Calculated properties

cubic Pb3SrSe4 [Pm-3m, no. 221] by PET-OMAD-S (machine-learned potential) -> bulk modulus 47 GPa
rock-salt titanium carbide [Fm-3m, no. 225] by DFT (PBEsol) -> bulk modulus 267 GPa; vs experiment: bulk modulus 240.1 GPa
AlB2-type scandium diboride, 15 GPa by DFT (PBEsol) -> bulk modulus 256 GPa; vs experiment: ScB2 (P6/mmm): bulk modulus 196 GPa (powder, high-pressure X-ray diffraction)
hexagonal Co6WNb [P-6m2, no. 187] by r2SCAN meta-GGA -> bulk modulus 286 GPa
tetragonal AlCuTi [I4mm, no. 107] by PET-OMAD-S (machine-learned potential) -> bulk modulus 119 GPa
B2 ScPt [Pm-3m] by PET-OMAD-S (machine-learned potential) -> bulk modulus 137 GPa
w-boron nitride [P63mc, no. 186], 10 GPa by DFT (PBEsol) -> bulk modulus 422 GPa; vs experiment: BN (wurtzite, P63mc) at ambient pressure: bulk modulus 400 GPa (300 K)
tetragonal ordered Ga0.5Al0.5N [P4/mmm, no. 123], (001) plane strained biaxially by -1.2% by DFT (PBEsol) -> bulk modulus 263 GPa
cubic cadmium selenide [F-43m, no. 216], (001) plane strained biaxially by -1% by DFT (PBEsol) -> bulk modulus 53 GPa; vs experiment: unstrained CdSe (P63mc): bulk modulus 53 GPa
hexagonal MoNbSiC [P-6m2, no. 187] by r2SCAN meta-GGA -> bulk modulus 232 GPa
Heusler AlPd2Hf [Fm-3m, no. 225] by DFT (PBEsol) -> bulk modulus 174 GPa
tetragonal ordered TiPtGe0.5Si0.5 [P-4m2, no. 115] by PET-OMAD-S (machine-learned potential) -> bulk modulus 164 GPa
W2Al3 [I4/mmm] by DFT-LDA -> bulk modulus 173 GPa
SrAg2Ge2 [I4/mmm] by DFT (PBEsol) -> bulk modulus 73 GPa
trigonal Al2GaNP2 [P3m1, no. 156] by DFT (PBEsol) -> bulk modulus 103 GPa
tetragonal AgYSb2 [P4/nmm, no. 129] by DFT (PBEsol) -> bulk modulus 76 GPa